First-principles data

LDA gives Zr3WGe3Si5 (P2) (+6.75% shear strain between [010] and [100]) a N(E) within ~0.4 eV of E$_F$ of 0.295 states/eV per atom.

PBEsol gives tetragonal NaLaHf$_2$O$_6$ (P4/mmm, #123) (remark: doubtful) an electron effective mass m* of 0.60 m_0.

GW (G₀W₀@PBE) gives GaP a theoretical energy gap of 2.20 eV. Experimentally, it has a band gap of 2.34 eV (zinc blende, 10 K).

PBE+D3(BJ) predicts that PtP2 (P-3m1) has a volumetric mass density of 9.841 g/cm³, a mean nearest-neighbour distance of 2.421 angstrom, a lattice parameter along the a axis of 3.322 angstrom, a lattice parameter c of 4.537 angstrom and a ⟨d$_{NN}$⟩ (P site, 3-fold coordination) of 2.400 angstrom. When PtP2 (Pa-3) is measured, the density is 9.245 g/cm³ (x-ray).

PBEsol gives cubic Ba$_3$PbO (Pm-3m, #221) (on the lattice of Sr3PbO) (remark: doubtful: two programs disagree under PBEsol) a single-crystal elastic constant C11 of 150.7 GPa and a longitudinal wave velocity of the polycrystalline aggregate of 4.138 km s⁻¹.

rVV10 predicts that hexagonal BP (P6$_3$/mmc, #194) (remark: doubtful) has a lowest optical phonon frequency at Γ (imaginary shown as negative) of 39.99 1/cm.

r2SCAN gives orthorhombic YAlO$_3$ (Imma, #74) a V/N of 10.1 A^3/atom. Experiment gives YAlO3 (P63/mmc) a volume of 12.34 Å³/atom (diffraction).

PBEsol predicts that orthorhombic CuInSSe (Pmm2, #25) (-0.75% uniaxial strain along [100]) (remark: without LO-TO splitting) has a maximum zone-center phonon frequency (no LO-TO splitting) of 285 1/cm.

PBEsol predicts that trigonal MnCuTe$_2$ (P-3m1, #164) (on the lattice of MnFeTe2) has a net spin moment of 0.70 Bohr magnetons per atom.

r2SCAN gives rhombohedral Al$_5$PAs$_2$Sb$_2$ (R3m, #160) (on the lattice of Ga5PAs2Sb2) a mean nearest-neighbour distance of 2.478 angstrom and a ⟨d$_{NN}$⟩ (Al site, 4-fold coordination) of 2.522 angstrom.

PBE gives monoclinic MgV$_2$O$_6$ (C2/m, #12) (at 10 GPa) a lattice parameter along the a axis of 9.131 angstrom, a lattice parameter b of 3.271 angstrom, a lattice parameter c of 7.031 angstrom, a volumetric mass density of 3.532 g/cm³, a mean nearest-neighbour distance of 1.728 angstrom and a distance from vanadium to the closest atom in its first coordination shell of 1.633 angstrom.

PBEsol predicts that gamma′-Ni$_4$N has a N(E) within ~0.2 eV of E$_F$ of 1.535 states/eV per atom, an electron spin polarization in an energy window around E$_F$ of -45.63 %, a highest spin moment of any atom of 0.664 Bohr magnetons and a relative total energy (P-43m phase taken as zero) of -119.9 meV per atom.

r2SCAN0 predicts that tetragonal In$_2$GaAs$_3$ (I-4m2, #119) (on the lattice of In2GaP3) has a theoretical energy gap of 1.89 eV.

PBEsol gives tetragonal HfNbCN (P4/mmm, #123) (+1.5% biaxial strain in the (001) plane) (remark: without LO-TO splitting) a maximum zone-center phonon frequency (no LO-TO splitting) of 620 1/cm.

PET-OMat-S (machine-learned potential) gives tetragonal RuO$_2$ (P4$_2$/mnm, #136) (remark: without LO-TO splitting) a maximum zone-center phonon frequency (no LO-TO splitting) of 668 1/cm. When it is measured, the highest zone-centre phonon is 716 cm⁻¹ (rutile, single crystal, B2g, highest of Raman-active modes only, Raman scattering).

PBEsol predicts that BaSrTiNbO6 (F-43m) has a N(E) within ~0.2 eV of E$_F$ of 0.206 states/eV per atom.

PBEsol predicts that orthorhombic ordered PtGe$_{0.5}$Si$_{0.5}$ (Pmc2$_1$, #26) (-1.5% uniaxial strain along [010]) has a V/N of 15.7 A^3/atom.

GFN1-xTB (tight binding) predicts that monoclinic ordered MoSe$_{0.25}$S$_{1.75}$ (Cm, #8) (remark: doubtful: it relaxed to a cell whose proportions differ from the given one's by over 8%) has a V/N of 18.2 A^3/atom.

r2SCAN gives monoclinic MgCdZn$_2$O$_4$ (Pm, #6) (+4.5% shear strain between [100] and [010]) an electron effective mass m* of 0.22 m_0.

r2SCAN+D3(BJ) predicts that trigonal SnSe$_2$ (P-3m1, #164) (on the lattice of PtSe2) (remark: doubtful: it relaxed to a cell whose proportions differ from the given one's by over 8%) has a N(E) within ~0.2 eV of E$_F$ of 0.098 states/eV per atom.

BLYP predicts that delta-NbN has a V/N of 11.5 A^3/atom. Experiment gives it a volume of 10.50 Å³/atom (diffraction).

PET-OMat-S (machine-learned potential) predicts that orthorhombic ordered In$_{0.5}$Ga$_{0.5}$Te (I222, #23) (-1% biaxial strain in the (010) plane) has a V/N of 31.0 A^3/atom.

PBE gives HfZrO4 (Pmmn) (+0.8% biaxial strain in the (001) plane) a total energy per atom referenced to zero strain of 2.227 meV per atom and an avg. in-plane stress (+ = tension) of 4.270 GPa.

PET-OMAD-S (machine-learned potential) gives monoclinic SbAl$_3$PAs$_3$ (Pm, #6) a ΔE$_f$ of -0.20 eV per atom.